DFT results

Q: What does PET-OMat-S+D3(BJ) (machine-learned potential) give for Na2HCl (R-3m) (-0.5% biaxial strain in the (10-10) plane) (remark: without LO-TO splitting)?
A: The highest zone-center phonon is 701 cm-1.

Task: estimate the r²SCAN result for CdZn3S3Se (Cm) (+1.6% biaxial strain in the (001) plane).
Answer: energy relative to the unstrained cell 3.403 meV/atom and mean in-plane stress, positive in tension 1.543 GPa

Q: What does PET-OMat-S (machine-learned potential) give for trigonal Ge₂PbSi (P3m1)?
A: The bulk modulus is 47 GPa.

Q: What does DFT-LDA give for monoclinic Cd₂MgTe₄Zn (Cm)?
A: The calculated smallest direct gap is 0.868 eV.

Task: estimate the GGA-PBEsol result for tetragonal InN₂Y (P4/mmm).
Answer: density of states within about 0.2 eV of the Fermi level 0.077 states/eV per atom

Q: What does PBE+D3(BJ) give for trigonal SSe₃Zr₂ (P3m1)?
A: The volume is 23.7 Å³/atom.

Q: What does GGA-PBEsol give for YMg2 (P6/mmm)?
A: The volume is 25.3 Å³/atom.
Experimentally, YMg2 (P63/mmc) has a volume of 25.65 Å³/atom (diffraction).

Task: estimate the TPSS result for rutile GeO₂ (P4₂/mnm) (at 3 GPa).
Answer: volume 9.6 Å³/atom
As measured, GeO2 (P42/mnm) at ambient pressure has a volume of 9.20 Å³/atom (diffraction).

Q: What does SevenNet-0 (machine-learned potential) give for rhombohedral InN₅Sc₃Y (R3m) (+3.6% biaxial strain in the (0001) plane, other dimensions held)?
A: The energy relative to the unstrained cell is 41.17 meV/atom and the mean in-plane stress, positive in tension is 13.78 GPa.

Q: What does r²SCAN give for AlB2-type ZrB2 (P6/mmm)?
A: The formation energy is -1.07 eV/atom.
In experiments on it, the formation enthalpy is -326.8 kJ/mol, or -1.129 eV/atom (298 K, fluorine bomb calorimetry).

Task: estimate the DFT-LDA result for GeSn3C4 (Pmm2).
Answer: volume 14.9 Å³/atom

Task: estimate the GGA-PBEsol result for monoclinic Al₂AsP (Cm).
Answer: volume 21.6 Å³/atom